DFT results

formula	space group	case	theory	remark	result	experimental value
tetragonal CaHfN2	No. 129	-	vdW-DF-cx	doubtful	electron effective mass 0.32 m0	-
tetragonal Hf5MoCo4	No. 123	-	r2SCAN meta-GGA	-	N(E) within ~0.2 eV of EF 0.571 states/eV per atom; spin polarization P close to the Fermi level 31.52 %; largest local magnetic moment (spin contribution) 1.409 μB	-
Sc5Pt4Sn	P4/mmm	-	vdW-DF-cx	-	N(E) within ~0.2 eV of EF 0.643 states/eV per atom	-
hexagonal ScAuAl	No. 190	-	GGA-PBEsol	doubtful: the k-mesh, or the interpolation on it, may be too coarse	lattice constant a 7.115 Å; c-axis lattice parameter 7.435 Å; smallest first-neighbour distance of scandium 2.835 Å; longest Sc bond length in the first coordination shell 3.165 Å	a = 7.229, c = 7.242 Å (single crystal, 295 K, single-crystal X-ray diffraction)
rhombohedral Na2OsCl6	No. 148	-	GGA-PBEsol	doubtful	theoretical VBM–CBM gap 0.00 eV	-
monoclinic NbZrCoSi2	No. 12	-	r2SCAN meta-GGA	-	atomic volume 15.0 Å³ per atom	-
sinoite (disilicon dinitride oxide)	-	+3.6% shear strain between [100] and [001]	MACE-MPA-0 (machine-learned potential)	-	strain-induced change in total energy 3.012 meV per atom; shear stress σs 2.187 GPa	-
C18H12N2S2	P-1	-	HISS	-	theoretical VBM–CBM gap 1.04 eV	-
monoclinic C2H4N2NiO4	No. 14	-	rVV10	not the ground state	net magnetic moment μ 0.15 μB/atom	-
triclinic C46H44N6Se2	No. 2	-	rVV10	-	theoretical minimum direct band gap 0.826 eV	-
TiCo2NiSi5	P3m1	-	SCAN	-	N(E) within ~0.2 eV of EF 0.362 states/eV per atom	-
orthorhombic Si2CN4	No. 41	+1% uniaxial strain along [010], other dimensions held	WC	-	electron effective mass 0.93 m0	-
MnIr2Al3	P4/mmm	-3.6% biaxial strain in the (110) plane	GGA-PBEsol	-	atomic volume 12.4 Å³ per atom	-
rhombohedral Zr4VC3N2	No. 166	-	MS-B86bl	doubtful: it includes the strain energy of another functional's geometry	heat of formation -1.13 eV per atom	-
AgCuS	Cmcm	-1% biaxial strain in the (001) plane	r2SCAN meta-GGA	-	longest S bond length in the first coordination shell 2.442 Å; ε⊥ (normal to the (001) plane) 1.105 %	-
C20H10F8O4	P-1	-	rVV10	-	electron effective mass 4.30 m0	-